First-principles data

DFT-HSE06 run on Ag1 Br3 I1 Na3 (Pm3̄m) finished: calculated band gap E_g = 2.79 eV
HSE03 run on Hg1 Sn1 Yb1 (P6₃mc), (0001)-plane biaxial strain: +2% finished: cell volume per atom = 27.3 Å3/atom
DFT-PBEsol run on Cr2 Ti3 (R3̄m) finished: lowest zone-center optical phonon frequency (negative if imaginary) = 171.0 cm-1
DFT-r2SCAN run on corundum V₂O₃ (R3̄c) finished: electronic DOS in a window of about ±0.2 eV centered on the Fermi energy = 0.500 states/eV per atom, spin polarization near E_F = 100 %, largest on-site spin moment = 1.659 μ_B [measured: ordered moment = 1.2 μB (for V)]
DFT-HSE06 run on As2 Fr4 Zn1 (R3̄m) finished: cell volume per atom = 48.7 Å3/atom
AM05 run on ZnO2 (Pa-3), -4.5% biaxial strain in the (001) plane, other dimensions held finished: total energy per atom referenced to zero strain = 51.13 meV atom⁻¹, mean in-plane stress σ_∥ (positive = tensile) = -21.32 GPa
PET-MAD-S 1.6 (machine-learned potential) run on Ag2 Hg1 S3 Se1 Sn1 (Cm), -1% [010] uniaxial strain (remark: without LO-TO splitting) finished: top zone-centre optical mode = 323 cm-1
DFT-r2SCAN run on CsTaTeO6 (P312) finished: static dielectric constant κ = 8.7
vdW-DF3-opt1 run on ordered In₀.₂Al₀.₈P₀.₂As₀.₈ (R3m) finished: formation enthalpy = -0.44 eV/atom
HSE06+D3(BJ) run on ordered As₀.₅P₁.₅Bi (Cm) (remark: doubtful: the gap is so narrow that the bands may be crossed or inverted) finished: calculated band gap E_g = 0.07 eV
DFT-r2SCAN run on MgSb2O6 (C2/m) finished: cell volume per atom = 12.3 Å3/atom [measured: MgSb2O6 (P42/mnm): volume = 10.97 Å³/atom (diffraction)]
DFT-r2SCAN run on Al3 Pt1 Ti1 W1 (Amm2), uniaxial ε_[010] = -3%, ε_⊥ = 0 finished: electronic DOS in a window of about ±0.2 eV centered on the Fermi energy = 0.261 states/eV per atom, total energy per atom referenced to zero strain = 11.15 meV atom⁻¹, longitudinal stress in uniaxial tension (+) or compression (−) = -8.223 GPa